First-principles data

DFT (PBE) run on Sc₂RuAl [P4/mmm] finished: net magnetization = 0.00 Bohr magnetons per atom
DFT (r2SCAN) run on PtB [P6₃/mmc] finished: net magnetization = 0.00 Bohr magnetons per atom
DFT (r2SCAN) run on TlMnFeS₃ [Pmm2] finished: average volume per atom = 22.5 Å³ per atom
hybrid DFT (HSE06) run on MgAsBr₂ [P3̄m1] finished: calculated band gap = 1.82 eV
DFT (PBE) run on Zr2CuIn5 [I4/mmm] finished: net magnetization = 0.00 Bohr magnetons per atom
DFT (r2SCAN) run on Li₆TiO₅ [I4mm] finished: electronic dielectric permittivity εel (r2SCAN meta-GGA) = 3.40
r2SCAN+U run on Fe₂O₃ [Imma] finished: average volume per atom = 11.0 Å³ per atom [experimental value: Fe2O3 (R-3c): volume = 10.06 Å³/atom (diffraction)]
r2SCAN+rVV10 run on CoVO2(OH)2 [P21] finished: average volume per atom = 8.1 Å³ per atom
r2SCAN+rVV10 run on As₂S [P2₁/m] finished: net magnetization = 0.00 Bohr magnetons per atom
r2SCAN+U fit to orders, Monte Carlo run on Fe₂VO₄ [Imma], transition: Curie finished: Curie point from a fit to magnetic orderings = 377 K [experimental value: Fe2VO4 (spinel, Fd-3m): Curie temperature = 440 K]
r2SCAN+rVV10 run on ZrBrCl [P2₁/m] finished: average volume per atom = 23.9 Å³ per atom
DFT (r2SCAN) run on La₄Y₈Pd₂In₃ [I4/mmm] finished: net magnetization = 0.00 Bohr magnetons per atom
the learned potential PET-MAD, at its own relaxed structure and not DFT's run on Hf₂Ta₂Ge₃Te₂ [P6₃/mmc] finished: mean atomic volume of the MLFF-optimized structure = 22.43 Å³ per atom, formation energy from a machine learning potential at its own optimized geometries = -0.525 eV atom⁻¹, ΔE_MLIP vs. competing phases (all phases MLIP-relaxed) = 146 meV/atom
DFT (r2SCAN) run on RhAcN [P4/mmm] finished: formation energy from the elements = -0.91 eV atom⁻¹
GW (G0W0 from r2SCAN) run on K2NiF6 [Fm-3m] finished: calculated band gap = 5.76 eV
DFT (r2SCAN) run on Ra₂TiTaO₆ [Fm3̄m] finished: formation energy from the elements = -3.21 eV atom⁻¹
DFT (PBE) run on PdI₅Cl [Ima2] finished: formation energy from the elements = -0.15 eV atom⁻¹
DFT (PBE) run on Cr₂NbO₆ [P312] finished: largest site-resolved magnetic moment = 2.13 μB, net magnetization = 0.63 T, magnitude of the spin polarization at the Fermi level = 100 %, energy of the lowest non-ferromagnetic order relative to the ferromagnetic state = 9 meV per magnetic atom
DFT (PBE) run on rock-salt BaO finished: net magnetization = 0.00 Bohr magnetons per atom
r2SCAN+U+rVV10 run on CaLaMnO₄ [Aem2] (remark: the magnetic order is undecided) finished: largest site-resolved magnetic moment = 3.34 μB, net magnetization = 0.52 T, magnitude of the spin polarization at the Fermi level = 100 %, energy of the lowest non-ferromagnetic order relative to the ferromagnetic state = 1 meV per magnetic atom
hybrid DFT (HSE06) run on K₂Na₃Cd₅O₅F₅ [Pmm2] finished: calculated band gap = 1.50 eV
r2SCAN+U run on NaCoCrF6 [R3] finished: crystal density = 3.64 g/cm3
r2SCAN+rVV10 run on Cs2RbAlCl6 [C2/m], no spin finished: average volume per atom = 30.7 Å³ per atom
RPBE run on L12 ZrPt₃ [Pm3̄m], compare: structure finished: RPBE equilibrium volume = 16.85 Å³ per atom, RPBE formation energy = -1.022 eV atom⁻¹ [experimental value: volume = 15.88 Å³/atom (diffraction); ZrPt3 (P63/mmc): formation enthalpy = -1.43 eV/atom (298 K)]